Calculated properties

In experiments on YPt2Si2 (P4/nmm), the band gap is 0 eV (a metal, no gap). Within HISS, YPt2Si2 [I4/mmm] is found to have a theoretical band gap of 0.00 eV.

C2F4 [P21/c] (at 2 GPa) was studied in r2SCAN+D3(BJ) (remark: without LO-TO splitting), where its highest optical phonon frequency at Γ equals 1923 cm^-1.

TaPt [Pmma] (+1% uniaxial strain along [001]) was studied in PBEsol, where its electronic density of states near the Fermi level (within about 0.2 eV) equals 0.817 states/eV per atom, its average band velocity magnitude at EF equals 3.898 10⁵ m/s, its energy relative to the unstrained structure equals 1.714 meV/atom and its uniaxial stress (tension positive) equals 3.457 GPa.

cubic Zn₃Te₂Cl₂ [I2₁3, no. 199] was studied in PBEsol, where its me* equals 0.19 m₀.

When unstrained SiSe2 (phase not stated) is measured, the density is 3.665 g/cm³. SiSe2 [I-42d] (+1.2% biaxial strain in the (001) plane) was studied in r2SCAN, where its a-axis lattice constant equals 5.957 Å, its cell length c equals 9.033 Å, its D_calc equals 3.855 g/cm³, its average nearest-neighbor distance equals 2.290 Å, its minimum first-shell distance around Se equals 2.290 Å and its d_max from Se to its first coordination shell equals 2.290 Å.

hexagonal PbHf₂N [P6₃/mmc, no. 194] was studied in r2SCAN, where its wavenumber of the lowest-lying optical phonon at the Brillouin zone centre (negative if imaginary) equals 43.15 cm^-1.

Within PBEsol, tetragonal PbBaF₄ [P4/mmm, no. 123] is found to have a bulk elastic modulus of 70 GPa.

orthorhombic PtCuWV [Pmmm, no. 47] was studied in r2SCAN, where its electrical resistivity at 300 K equals 37.1 μΩ cm.

Within PBEsol, tetragonal RuLa₂Se [P4/mmm, no. 123] is found to have a wavenumber of the lowest-lying optical phonon at the Brillouin zone centre (negative if imaginary) of -110.1 cm^-1.

Within HISS+SOC, C40 NbSi2 [P6422] is found to have an electronic density of states near the Fermi level (within about 0.2 eV) of 0.276 states/eV per atom.

rhombohedral HgZrTe₂ [R-3m, no. 166] was studied in PBEsol (remark: without LO-TO splitting), where its highest optical phonon frequency at Γ equals 228 cm^-1.

Within PBEsol, BaSrBi10 [C2/m] (+2.25% shear strain between [010] and [100]) (remark: without LO-TO splitting) is found to have a highest optical phonon frequency at Γ of 120 cm^-1.